DFT results

DFT-r2SCAN run on V on top of In2AsP(001) finished: specific interface energy γi = -0.228 J/m2
r2SCAN+rVV10 run on SrMg(110) [Pm-3m] grown on MgAl2O4(110) [Fd-3m] finished: smallest cross-interface atomic separation = 2.03 angstrom, interfacial dipole = -0.0399 eV
r2SCAN+rVV10 run on NaBiO3(0001) [R-3] grown on Al2O3(0001) [R-3c] finished: work per unit area to separate the interface into two free surfaces = 1.28 J/m2, smallest cross-interface atomic separation = 1.92 angstrom, interfacial dipole = -2.43 eV
r2SCAN+rVV10 with HSE06 band edges run on P-3m1 MgCl2(0001) on Fd-3m Si(110) finished: valence band lineup (film measured from the substrate) = -3.74 eV, conduction band lineup (film measured from the substrate) = 2.14 eV
DFT-r2SCAN run on Y3MgWRh4 (space group I4mm) finished: compression modulus = 119 GPa
DFT-r2SCAN run on CoNi (space group Pmma, No. 51) finished: max. atomic moment = 2.04 μB, saturation magnetisation μ_0M_s = 1.45 T, spin polarization ratio at the Fermi energy (absolute value) = 52 %, energy gain of the FM state over the most stable alternative spin configuration = 102 meV per magnetic atom; vs observed: Co0.5Ni0.5 (alloy, fcc, Fm-3m): saturation moment per atom = 1.173 μB (298 K); CoNi (alloy, Fm-3m): ordered moment = 1.8 μB (for Co, neutron diffuse scattering)
r2SCAN with HSE06 band edges run on Mo on top of In2AsP(110) (remark: this method failed a lab check: a barrier's change between two contacts on one III–V crystal; this method failed a lab check: a barrier's change between two nitrides or other such compounds on Si or Ge) finished: Schottky barrier Φn = -0.158 eV, Schottky barrier Φp = 0.908 eV
HSE06+SOC run on Ga0.5625In0.4375Sb/In0.3125Al0.375Ga0.3125Sb, coherently strained to (001)-oriented In0.125Al0.875Sb finished: conduction band lineup (second layer measured from the first layer) = 0.396 eV, valence band lineup (first layer measured from the second layer) = 0.196 eV, computed Eg(first layer) = 0.279 eV, computed Eg(second layer) = 0.872 eV
DFT-r2SCAN run on LiTa6C6F2 (space group P-4m2, No. 115) finished: total magnetic moment per atom = 0.00 μB/atom
r2SCAN with HSE06 band edges run on PdSi on top of Si(110) finished: Schottky barrier Φn = 0.639 eV, Schottky barrier Φp = 0.480 eV
r2SCAN+rVV10 with HSE06 band edges run on NaF(100) [Fm-3m]/Ca3AsN(100) [Pnma] heterojunction finished: valence band lineup (film measured from the substrate) = -6.92 eV, conduction band lineup (film measured from the substrate) = 0.282 eV
DFT-r2SCAN run on LiHf3Re2 (space group P4/mmm, No. 123) finished: formation energy = -0.19 eV per atom
DFT-HSE06 run on CaCdHf2O6 (space group R-3, No. 148) finished: computed min. direct gap = 5.37 eV, computed electronic band gap Eg with SOC included = 5.17 eV
r2SCAN+rVV10 with HSE06 band edges run on KBr(100) [Fm-3m]/Cu2MgSiSe4(010) [Pmn21] heterojunction finished: valence band lineup (film measured from the substrate) = -1.68 eV, conduction band lineup (film measured from the substrate) = 1.72 eV
r2SCAN+rVV10 with HSE06 band edges run on BaMg2Bi2(10-11) [P-3m1]/SrMg2Bi2(10-11) [P-3m1] heterojunction finished: valence band lineup (film measured from the substrate) = 0.0203 eV, conduction band lineup (film measured from the substrate) = 0.0260 eV
r2SCAN+rVV10 with HSE06 band edges run on LaScO3(001) [Pnma]/SrZrO3(001) [Pnma] heterojunction finished: valence band lineup (film measured from the substrate) = 0.461 eV, conduction band lineup (film measured from the substrate) = 0.996 eV
r2SCAN+rVV10 with HSE06 band edges run on P6/mmm LaZn5(0001) on Fm-3m Ar(111) (remark: this method failed a lab check: a barrier's change between two metals on one substrate) finished: Schottky barrier Φn = 2.80 eV, Schottky barrier Φp = 7.61 eV
r2SCAN+rVV10 run on Ir(001)/ScPO4(100) (zircon type) interface finished: interfacial distance = 1.96 angstrom
r2SCAN+rVV10 run on V2O5(001) [P21/m] grown on SrAu2O4(100) [I41/a] finished: work per unit area to separate the interface into two free surfaces = 0.752 J/m2, smallest cross-interface atomic separation = 2.01 angstrom, interfacial dipole = 0.892 eV
r2SCAN+rVV10 run on NdMg2(111) [Fd-3m] grown on K3Sb(10-10) [P63/mmc], fit 2 (remark: this method failed a lab check: work of separation) finished: work per unit area to separate the interface into two free surfaces = 0.730 J/m2
DFT-r2SCAN run on Ta3MoNi2B4 (space group Cm, No. 8) finished: interfacial work of adhesion to the α-alumina (0001) surface, computed with r2SCAN = 3.53 J/m2, W_adh/(2γ_film) on a sapphire(0001) substrate calculated with r²SCAN = 0.42
r2SCAN+rVV10 run on single-layer MoTe2/RhTe2 interface finished: unrelaxed work of separation W_sep = 0.364 J/m2, interlayer distance = 3.41 angstrom, WF of the contact = 5.21 eV, vacuum level shift on adding the 2D layer = -0.675 eV
r2SCAN+rVV10 run on YPO4(100) [I41/amd] grown on SrGd2O4(100) [Pnma] finished: work per unit area to separate the interface into two free surfaces = 0.970 J/m2, smallest cross-interface atomic separation = 2.25 angstrom, interfacial dipole = 2.22 eV
DFT-r2SCAN run on Ga8As7N(1 1 0) slab (space group F-43m, No. 216) finished: specific surface energy = 0.58 J/m2